First-principles data

r²SCAN gives rutile-type NiF$_{2}$ a volume per atom of 11.1 Å³/atom. Experiment gives it a volume of 11.12 Å³/atom (diffraction).

optB88-vdW gives B19 PtMo a volume per atom of 15.4 Å³/atom.

GGA-PBE predicts that ordered Ba$_{0.6}$Sr$_{0.4}$TiO$_{3}$ (C2/m) has a volume per atom of 12.7 Å³/atom.

rev-vdW-DF2 gives AlZr$_{3}$ (Pm$\bar{3}$m) a volume per atom of 20.6 Å³/atom. In experiments on AlZr3 (Pm-3m), the volume is 21.18 Å³/atom (diffraction).

HSEsol predicts that Rb$_{3}$Sb$_{2}$Br$_{9}$ (P$\bar{3}$m1) has a volume per atom of 36.0 Å³/atom. When it is measured, the volume is 37.89 Å³/atom (diffraction).

HSE predicts that tetragonal Al$_{3}$Zr has a volume per atom of 17.2 Å³/atom. When Al3Zr (I4/mmm) is measured, the volume is 17.34 Å³/atom (diffraction).

AM05 predicts that In$_{2}$Li$_{2}$GeSe$_{6}$ (Cc) has a volume per atom of 26.3 Å³/atom. Experiment gives it a volume of 25.68 Å³/atom (296 K, diffraction).

r2SCAN+rVV10 predicts that ZrSe3 (P21/m) has a volume per atom of 24.1 Å³/atom. When it is measured, the volume is 23.89 Å³/atom (diffraction).